Computed values

According to r2SCAN, Ca$_{3}$IrO$_{6}$ (space group R$\bar{3}$) has a mass per unit volume of 4.92 g/cc, an energy relative to competing phases of -48 meV/atom and a cohesive energy E$_{c}$ of 5.40 eV per atom.
According to HSE06, Tl$_{4}$SiS$_{4}$ (space group Cc) has a net spin moment of 0.0 μB per atom.
According to r2SCAN, a (10$\bar{1}$0)-oriented Rb$_{2}$IrN$_{2}$ surface (space group P$\bar{3}$m1) has a surface formation energy of 0.2 J m-2.
At the r2SCAN level, Cu$_{2}$CdSiTe$_{2}$S$_{2}$ (space group C2) shows a κ$_{ph}$ ∥ c (300 K, BTE, r2SCAN) of 3.87 W m⁻¹ K⁻¹.
According to PBEsol, Sc$_{3}$Ti$_{5}$N$_{8}$ (space group R$\bar{3}$m) has a bulk elastic modulus of 267 GPa.
According to r2SCAN+rVV10, thallium hexafluoroantimonate (TlSbF$_{6}$) (space group R$\bar{3}$m) has a shear modulus of 9 GPa and a Young's modulus E of 24 GPa.
At the r2SCAN level, the (010) surface of SrCaTi2O6 (space group Pmc21) shows a surface formation energy of 1.1 J m-2.
At the r2SCAN level, TaB (space group Cmcm) shows a mass per unit volume of 14.18 g/cc, an energy relative to competing phases of -69 meV/atom, a cohesive energy E$_{c}$ of 7.96 eV per atom and a DOS at the Fermi level of 0.20 per eV per atom. In experiments on it, the density is 14.2 g/cm³ (orthorhombic, 298 K).
According to r2SCAN, a (001)-oriented C-type gallium metaphosphate surface (remark: may be polar) has a surface formation energy of 1.3 J m-2.
According to r2SCAN, Ti3Mn (space group Fm-3m) has a shear modulus of 52 GPa and a Young's modulus E of 131 GPa.
According to r2SCAN, beta-calcium tetraborate has a phononic thermal conductivity κ$_{ph}$ parallel to the crystallographic a axis at room temperature from the BTE at the r2SCAN level of 5.94 W m⁻¹ K⁻¹, a κ$_{L}$ along b at room temperature (r2SCAN, phonon BTE) of 10.48 W m⁻¹ K⁻¹, a κ$_{ph}$ ∥ c (300 K, BTE, r2SCAN) of 10.23 W m⁻¹ K⁻¹, a phonon mean free path at 50% cumulative lattice thermal conductivity at room temperature (BTE, r2SCAN) of 12.0 nm, an average lattice thermal conductivity κ$_{L}$ at room temperature without isotope scattering (Boltzmann transport equation, r2SCAN) of 9.16 W m⁻¹ K⁻¹ and a 4-phonon to total scattering rate ratio for heat-carrying modes (phonon BTE, r2SCAN, 300 K) of 8.4 %.
At the r2SCAN+rVV10 level, Pd5Au (space group Cmmm) shows an E$_{form}$ of 0.0 eV per atom.
At the anisotropic Eliashberg theory in r2SCAN level, ErZn2 (space group Imma) shows a T$_{c}$ (anisotropic Eliashberg, r2SCAN) of 0.4 K.
At the r2SCAN+rVV10 level, Ba$_{2}$HgI$_{6}$ (space group P2$_{1}$/c) shows a shear modulus of 8 GPa and a Young's modulus E of 22 GPa.
At the HSE06 level, Lu$_{6}$WO$_{12}$ (space group R$\bar{3}$) shows a computed direct band gap of 4.59 eV, a mass per unit volume of 9.68 g/cc and an energy relative to competing phases of -8 meV/atom.
According to PBEsol, PrMo$_{2}$Si$_{2}$C (space group P4/mmm) has an electron-phonon-coupling-weighted log-average phonon energy of 24.8 meV, a London penetration depth λ$_{L}$ in the clean limit of 65 nm, an intrinsic coherence length ξ$_{0}$ of 73 nm, a spread of SC gap Δ(k) over the FS of 95 % and a λ⟨ω²⟩ of 763 meV².
According to r2SCAN+U, the (10-13) surface of Mg2Ti3O8 (space group P63mc) has a surface formation energy of 1.1 J m-2.
At the HSE06 level, CdZn4S5 (space group P3m1) shows a computed direct band gap of 2.57 eV and a computed band gap in the presence of spin-orbit coupling of 2.54 eV. Experiment gives CdZn4S5 (alloy, F-43m) a band gap of 3.25 eV (film, 190 nm, optical absorption).
At the phonons at Γ and the response to a field (r2SCAN+rVV10) level, arsenic triselenide (As$_{2}$Se$_{3}$) (space group Pnma) shows an AMSET input static dielectric constant ε$_{0}$ of 89.4 and an effective polar phonon energy of 17 meV.
According to r2SCAN, Sc$_{3}$TaRu$_{3}$ (space group R3m) has a computed energy band gap of 0.0 eV.
At the r2SCAN, from the Fermi surface level, Ta3S4 (space group P63/m) shows an average plasma frequency ω$_{p}$ of 1.94 eV.
At the PBEsol level, Sc4Ga2O (space group I4/mmm) (temperature: 300, grain: 20) shows a relative contribution of four-phonon processes to the scattering of heat-carrying modes at room temperature, from the Boltzmann transport equation with the PBEsol functional of 13.4 % and a PBEsol BTE phonon MFP at 50% thermal conductivity accumulation at room temperature of 18.6 nm.
According to r2SCAN with independent particles and HSE06's gap, at 589 nm, Gd2TiO5 (space group Pnma) has a birefringence at 589 nm (if below the direct band gap) of 0.017 and a refractive index at 589 nm (for photon energies below the direct gap) of 2.05.
At the r2SCAN level, Mg$_{2}$CdN$_{2}$ (space group I4/mmm) shows an E$_{form}$ of -0.4 eV per atom.